Computed values

When ilmenite CoTiO₃ is calculated with DFT-PBEsol (remark: not the ground state), the largest local magnetic moment (spin contribution) is 2.410 μ_B. When it is measured, the ordered moment is 3.08 μB (ilmenite, for Co, 1.5 K, neutron powder diffraction).
We ran MGGAC on Mg2CdSn3O6 [Cm] (+4.5% shear strain between [100] and [010]) (remark: doubtful) and found that its hole conductivity effective mass (directional harmonic mean) is 0.925 m0.
We ran r2SCAN+rVV10 on C₄H₈Cl₂N₈Zn [P2₁/c, no. 14] (at 6 GPa) and found that its mean atomic volume is 9.3 Å3/atom. Experimentally, C4H8Cl2N8Zn (P21/c) at ambient pressure has a volume of 12.12 Å³/atom (293 K, diffraction).
We ran DFT-HSE06 on ZrB [Pnma] and found that its K0 is 190 GPa.
We ran DFT (LDA) on 1T-TiS₂ and found that its mean atomic volume is 17.2 Å3/atom. Experiment gives it a volume of 18.96 Å³/atom (diffraction).
When As2SSe2 [R-3m] (-1.2% uniaxial strain along [11-20]) is calculated with HSE06+D3, the computed minimum direct band gap is 0.962 eV, the elastic strain energy is 1.210 meV per atom and the longitudinal stress in uniaxial tension (+) or compression (−) is -1.444 GPa.
When Ga₂Hf₂O₇ [C2/m, no. 12] is calculated with DD-RSH-CAM, the computed band gap is 5.97 eV.
We ran DFT (LDA) on In₂Al₄Sb₃As₃ [P3m1, no. 156] and found that its ΔHf is -0.19 eV per atom.
When CaNi₃Si₂ [P6/mmm, no. 191] (+1% (10-10) biaxial strain) is calculated with OFR2, the density of states N(E) averaged over approximately EF ± 0.2 eV is 0.626 states/eV per atom.
We ran DFT (LDA) on CrIr₂Ni₉ [P4/mmm, no. 123] and found that its density of states N(E) averaged over approximately EF ± 0.4 eV is 1.716 states/eV per atom, its spin polarization P close to the Fermi level is 12.87 % and its largest local magnetic moment (spin contribution) is 2.042 μ_B.
We ran DFT-r2SCAN on NiSi2P3 [Cc] and found that its mean atomic volume is 17.1 Å3/atom.
When NiAs-type MgTe [P6₃/mmc, no. 194] is calculated with M06-SX, the computed band gap is 1.71 eV. When MgTe (zincblende, F-43m) is measured, the band gap is 3.4 eV (direct, low temperature).
We ran EAM (force field) on WNi7 [I4/mmm] and found that its mean atomic volume is 11.3 Å3/atom.
We ran DFT-PBEsol on Mg₃Zn₃S₅Se [P1, no. 1] (-1.2% [100] uniaxial strain) and found that its me* is 0.20 m0.
We ran r2SCAN+rVV10 on V₂CrRh₅ [Amm2, no. 38] (100% unlike-species pairs, Amm2 ordering) (remark: not the ground state) and found that its mean atomic volume is 13.3 Å3/atom.
We ran r2SCAN0 on NaGaCr₂O₈ [C2/m, no. 12] (+3.6% equibiaxial strain in (100), other strain components zero) and found that its computed minimum direct band gap is 4.566 eV.